Computed values

MgCd₄S₃Te₂ (#160), +1.5% uniaxial strain along [0001] | DFT-r2SCAN | strain energy per atom: 1.145 meV atom⁻¹ | axial stress under uniaxial loading (tensile positive): 0.936 GPa
Ta₆PdPt (#200), -1.6% uniaxial strain along [111] | EAM (force field) | strain energy per atom: 1.279 meV atom⁻¹ | axial stress under uniaxial loading (tensile positive): -1.370 GPa
L12-ordered CoPt₃, +1.5% uniaxial strain along [110] | MACE-MPA-0 (machine-learned potential) | atomic volume: 14.8 Å3/atom [lab value: unstrained CoPt3 (Pm-3m): volume 14.06 Å³/atom (diffraction)]
C₃H₃N₇O₃ (#2), +1.6% biaxial strain in the (100) plane | r2SCAN+D3(BJ) | calculated bandgap energy: 3.36 eV
cubic perovskite SrSnO₃ | LAK | atomic volume: 13.7 Å3/atom [lab value: SrSnO3 (Pnma): volume 13.13 Å³/atom (diffraction)]
CrFe3 (P63/mmc) | v2-sregTM (remark: doubtful) | DOS near EF (about ±0.2 eV): 0.958 states/eV per atom | degree of spin polarisation around EF: -29.67 % | largest atomic spin magnetic moment: 1.092 μ_B
Y₆WO₁₂ (#148) | TASK | mh* (harmonic average over directions): 2.226 m₀
AgCu₅P (#123) | vdW-DF3-opt2 | atomic volume: 13.2 Å3/atom
P2-NaCoO₂ (#194), +1.5% shear strain between [1-100] and [0001] | DFT-HSE06 (remark: doubtful: two programs disagree under PBEsol) | calculated bandgap energy: 4.03 eV
AgZnBi (#12), -1.2% biaxial strain in the (010) plane | DFT-r2SCAN | a-axis length: 8.015 Å | cell parameter along the b axis: 4.637 Å | c: 8.041 Å | theoretical density: 9.433 g/cm3 | mean nearest-neighbour (NN) spacing: 2.756 Å | smallest first-neighbour distance of bismuth: 2.890 Å
Ta₂MoO₈ (#35) | WC (remark: doubtful: it includes the strain energy of another functional's geometry) | enthalpy of formation: -2.52 eV/atom
Ba₃In₄O₉ (#155) | SevenNet-l3i5 (machine-learned potential) | bulk modulus: 104 GPa
TiV₅Mo₂ (#139) | DFT-r2SCAN | theoretical density: 7.226 g/cm3 | mean nearest-neighbour (NN) spacing: 2.643 Å | a-axis length: 6.098 Å | c: 6.113 Å | average distance from the Mo site to its 8 nearest neighbors: 2.643 Å
Mo3GeSi5 (I4mm) | DFT-PBEsol | atomic volume: 13.5 Å3/atom
CsICl₆ (#148) | DFT-HSE06 | calculated direct band gap: 3.364 eV | 50th-percentile optical transition energy: 5.852 eV
TiCoP (F-43m) | DFT-PBEsol (remark: without LO-TO splitting) | highest Γ-point phonon frequency: 341 1/cm
Sc₃CoPb₃Ge₂ (#189) | DFT-PBEsol | atomic volume: 20.6 Å3/atom
K₂Li₂HfS₄ (#12) | DFT-PBEsol | bulk modulus: 40 GPa
Cu₂GaFeO₄ (#187) | MACE-MPA-0 (machine-learned potential) | lowest optical phonon frequency at Γ (imaginary shown as negative): 32.11 1/cm
O1-NiO₂ (#164), +1.12% shear strain between [11-20] and [1-100] | TM (remark: doubtful) | mh* (harmonic average over directions): 3.395 m₀
MnS6F2 (C2/m), spins ferromagnetic | BEEF-vdW (remark: doubtful: it includes the strain energy of another functional's geometry) | enthalpy of formation: -0.69 eV/atom
MgAl₂GeO₆ (#164) | B3PW91 | threshold energy for strong absorption (10 per micrometer): 6.549 eV | reflectivity at 589 nm: 6.822 % | real part of the complex refractive index at 589 nm: 1.706 | optical extinction coefficient at a wavelength of 589 nm: 0.028 | real part of the complex refractive index at 193 nm: 1.957 | optical extinction coefficient at a wavelength of 193 nm: 0.112
CaHgGe (Pnma) | DFT-PBEsol | enthalpy of formation: -0.53 eV/atom
Sn5SiN8 (R-3m) | PBE0 | calculated direct band gap: 2.301 eV
Zr₂TiPt₄Si₄ (#71), +1.2% uniaxial strain along [010] | MACE-MPA-0 (machine-learned potential) | strain energy per atom: 1.522 meV atom⁻¹ | axial stress under uniaxial loading (tensile positive): 2.459 GPa
Co₃Pt₃NiSn (#38) | DFT-PBEsol | enthalpy of formation: -0.09 eV/atom
Mn₂Fe₃Co₂ (#8), +3.6% shear strain between [010] and [001] | DFT-HSE06 | magnetization M: 2.72 μ_B/atom
PaRu₂In (#225), +1.6% biaxial strain in the (001) plane | PET-MAD-S 1.6 (machine-learned potential) | atomic volume: 18.3 Å3/atom
RhPt3 (Pmmn) | PBEsol+DMFT | largest local d moment surviving at long times in the paramagnet: 0.274 μ_B | largest instantaneous d-shell magnetic moment: 1.313 μ_B | mass enhancement factor: 1.113
Hf₂WSi₂Ge (#65) | PET-MAD-S 1.6 (machine-learned potential) | enthalpy of formation: -0.25 eV/atom
CuGe₂SSe₂ (#44) | DFT-r2SCAN | atomic volume: 18.9 Å3/atom
CsLi2Br3 (P-4m2) | DFT (LDA) | average electron effective mass: 0.33 m₀